## ordered Al0.75Ga0.25As (Cm)
GFN1-xTB (tight binding) results
energy of mixing ΔE_mix (reference states: GaAs and AlAs, both in space group P63mc): -20.2 meV atom⁻¹

## wurtzite AlP (P63mc), (11-20) surface, 7.7 Å film
WC results
CBM depth below vacuum: 4.10 eV

## YMnAl (P4/nmm), (100) surface plane, 4.2 Å thick film
r2SCAN results
remark: doubtful: it includes the strain energy of another functional's geometry
surface energy γ: 1.84 J m⁻²

## costibite CoSbS
PBE results
electronic DOS in a window of about ±0.2 eV centered on the Fermi energy: 0.159 states/eV per atom

## CaCd3 (Pm-3m)
r2SCAN results
remark: doubtful
electronic DOS in a window of about ±0.4 eV centered on the Fermi energy: 0.497 states/eV per atom

## Al3P2As (Imm2)
LDA results
volume: 20.9 Å3/atom

## NiCuZn2 (Pmmm), -2.4% (010) epitaxial strain, {001} in tetragonal indexing
PBE results
lattice parameter a: 2.633 Å
b lattice parameter: 3.558 Å
lattice constant c: 5.303 Å

## ordered SrCaSi0.5Ge0.5 (Pmn21), (100) surface plane, 9.8 Å thick film
HSE06@PBE results
IP: 3.06 eV

## ordered InSe0.5S0.5 (P-6m2), substitutional antimony on the selenium site, sublattice concentration 1/8
LDA results
remark: doubtful
total spin magnetic moment of the cell: 0.333 Bohr magnetons
largest local magnetic moment (spin contribution): 0.151 Bohr magnetons

## LiC (Immm), (010) surface plane, 7.2 Å thick film
HSE06@PBE results
IP: 7.12 eV

## alpha-LiFeO2-type LiInO2, (001) surface plane, 9.5 Å thick film
PBE+D3(BJ) results
remark: doubtful: it includes the strain energy of another functional's geometry
surface energy γ: 1.07 J m⁻²

## ordered PbS0.5Se0.5 (P3m1), (11-20) surface plane, 8.4 Å thick film
HSE06 results
CBM depth below vacuum: 3.43 eV

## Pd2Ni3 (C2/m), (100) surface plane, 7.4 Å thick film
PBE results
⟨dNN⟩: 2.519 Å
z_max − z_min of the slab's atomic positions: 6.433 Å
shortest interatomic contact: 2.494 Å

## Co4Cu3Ag (P-6m2)
LDA results
total magnetic moment per atom: 0.74 Bohr magnetons per atom

## HfTiO4 (P2/c)
PBE results
volume: 13.0 Å3/atom

## MnSe (P63/mmc), (10-10) surface plane, 9.8 Å thick film
LDA results
remark: not the ground state
vacuum work function: 5.01 eV

## ordered Sn0.25Ge0.375Si0.375 (P3m1), substitutional indium on the tin site (next to 1 Ge and 3 Si), with 12.5% indium
r²SCAN+D3(BJ) results
theoretical energy gap between occupied and unoccupied states: 0.000 eV

## zinc blende BP, (110) surface plane, 9.6 Å thick film
PBEsol results
surface energy γ: 2.20 J m⁻²

## Cs2NaAgF6 (I4/mmm)
PBE results
remark: doubtful
directionally averaged hole effective mass (harmonic mean): 7.463 m₀

## ordered InP0.5Sb0.5 (P3m1), substitutional mercury on the indium site (next to 1 P and 3 Sb), sublattice concentration 1/18
LDA results
electronic DOS in a window of about ±0.4 eV centered on the Fermi energy: 0.110 states/eV per atom

## Ta2O5 (Cmmm), (010) surface plane, 19.3 Å thick film
PBEsol results
CBM depth below vacuum: 4.65 eV
measured: Ta2O5 (phase not stated): electron affinity 3.3 eV

## Ga3P2As (Imm2), (010) surface plane, 5.9 Å thick film
HSE06@PBE results
theoretical VBM–CBM gap: 0.87 eV

## ordered Si2.5Ge1.5C (Cm), substitutional boron on the carbon site (site 1 of 2), sublattice concentration 1/6
PBEsol results
electronic DOS in a window of about ±0.4 eV centered on the Fermi energy: 0.148 states/eV per atom

## ordered TiNCl0.5Br0.5 (R3m), neutral nitrogen-on-chlorine antisite defect, simulation box of 24 atoms
PBE+D3(BJ) results
theoretical widest band gap in the vicinity of the Fermi level: 0.965 eV
theoretical energy gap between occupied and unoccupied states: 0.114 eV

## Sc3CoC4 (Immm), (100) surface plane, 8.5 Å thick film
LDA results
electronic DOS in a window of about ±0.2 eV centered on the Fermi energy: 0.618 states/eV per atom

## Sc3PO7 (R3m)
LDA results
volume: 12.7 Å3/atom

## ordered Sn0.125Ge0.75Si0.125 (P3m1)
LDA results
lattice parameter a: 4.024 Å
lattice constant c: 13.24 Å

## Al5InP3As3 (Cm), Si substituting for As (site 2 of 2), 11.1% Si
PBEsol results
remark: doubtful
total spin magnetic moment of the cell: 0.203 Bohr magnetons
largest local magnetic moment (spin contribution): 0.022 Bohr magnetons

## Cd2SiO4 (Pbam), (010) surface plane, 9.7 Å thick film
PBE results
surface energy γ: 1.09 J m⁻²

## α-GeTe (R3m), (11-20) surface plane, 8.3 Å thick film
HSE06@PBE results
theoretical smallest direct gap: 1.037 eV

## SrAl4 (I4/mmm), (100) surface plane, 6.6 Å thick film
r²SCAN+D4 results
vacuum work function: 3.92 eV
measured: SrAl4 (body-centred tetragonal, I4/mmm): work function 3.05 eV (film, (001) face, UPS secondary electron cutoff)

## Ti3CN2 (C2/c), (010) surface plane, 13.5 Å thick film
MACE-MPA-0 (machine-learned potential) results
surface energy γ: 3.14 J m⁻²